cadmium chloride, sheet; DFT-r2SCAN; ionization potential 8.38 eV
Hg₄Te₃Se (space group P4̄3m, No. 215); PBE0; computed widest gap near the Fermi level 0.972 eV; computed gap between filled and empty levels 0.972 eV
Co₂PtCu (space group Pmmm, No. 47), (110) face, 6.3 Å thick; DFT-PBEsol; computed band gap 0.00 eV
TiGeO4 (space group Cmmm), (010) surface, 9.8 Å film; DFT-PBE; ionization potential 7.44 eV
sylvanite (AuAgTe₄), S_Te (3-fold site), sublattice concentration 1/16; SevenNet-l3i5 (machine-learned potential); substitution energy 0.19 eV
Ge2Sb2Te5 (space group Cm), (010) surface, 12.2 Å film; DFT-PBE; computed smallest direct gap 0.599 eV [measured: bulk Ge2Sb2Te5 (alloy, P-3m1): optical gap = 0.5 eV (optical absorption edge)]
B20 manganese monosilicide; DFT (LDA); net magnetic moment 0.50 μB per atom [measured: saturation moment per atom = 0.2 μB (B20, spontaneous moment per Mn; helimagnetic in zero field)]
gold(I) bromide, Te_Br in a sheet, with 5.56% tellurium; DFT-PBEsol (remark: doubtful: the cells may differ in a second way, such as a distortion that only some of them made, so their differences needn't come from the stated change); net spin moment of the cell 1 μB; largest spin moment on one atom 0.216 μB
CdZn₄S₅ (space group R3m, No. 160), (112̄0) face, 7.7 Å thick; DFT-PBEsol; ionization potential 6.12 eV
Ge₂BiSbSe₅ (space group Cm, No. 8); SevenNet-0 (machine-learned potential); formation energy -0.26 eV per atom
Ta₂NbIr (space group Fm3̄m, No. 225), Pd_Ir, with 12.5% palladium; DFT-r2SCAN; lattice constant a 6.446 Å; mean distance from the doped site to its 8 nearest neighbours 2.815 Å; change in volume per atom 0.213 %
Hf₂ZrTaSe₈ (space group C2/m, No. 12), sheet, 2 ML; rev-vdW-DF2; work function 5.23 eV
Ge₃C (space group P3m1, No. 156), V_Ge⁰ (site 5 of 6), 32-site supercell, μ_C at the C-rich limit; DFT-PBEsol; formation energy 0.87 eV
InGa2PSb2 (space group Imm2), neutral Ga vacancy (next to 2 P and 2 Sb), 30-atom cell, from the pure elements; SevenNet-l3i5 (machine-learned potential); formation energy 1.64 eV
TlBiSeTe (space group R3m, No. 160), (112̄0) face, 6.5 Å thick; PBE0@PBE; computed smallest direct gap 1.435 eV
Hf₂ZrCN₂ (space group P3m1, No. 156), Cl_C, sublattice concentration 1/4; DFT-PBEsol; density of states within about 0.4 eV of the Fermi level 0.290 states/eV per atom
arsenic selenide (space group C2/m, No. 12); PBE+D3(BJ); formation energy -0.13 eV per atom [measured: As2Se3 (P21/c): formation enthalpy = -85.9 kJ/mol (at 298 K, by fluorine combustion calorimetry)]
NiW (space group P4/mmm, No. 123); SevenNet-0 (machine-learned potential); volume 13.4 Å³ per atom
CSi₂ (space group P3̄m1, No. 164), (101̄0) face, 8.3 Å thick; rev-vdW-DF2; density of states within about 0.2 eV of the Fermi level 0.252 states/eV per atom
rock-salt tin(II) telluride (space group Fm3̄m, No. 225), (001) face, 6.3 Å thick; DFT-HSE06; ionization potential 4.05 eV
Sr₃CaHF₇ (space group Amm2, No. 38), V_F⁰ (site 2 of 5), 24-atom cell, μ_i = μ_i(pure element); PW91 (remark: doubtful: it includes the strain energy of another functional's geometry); formation energy 6.59 eV
TiPtCuAl3 (space group Amm2), Zn substituting for Cu, 16.7% Zn; DFT-PBEsol; density of states within about 0.4 eV of the Fermi level 0.486 states/eV per atom
calcium diantimonide (space group P2₁/m, No. 11), Ga_Sb (6-fold site), sublattice concentration 1/16; DFT-PBEsol; density of states within about 0.4 eV of the Fermi level 0.312 states/eV per atom
molybdenum monoarsenide (space group P6₃/mmc, No. 194), Sb_Mo (site 2 of 2), sublattice concentration 1/16; DFT-r2SCAN; density of states within about 0.4 eV of the Fermi level 0.448 states/eV per atom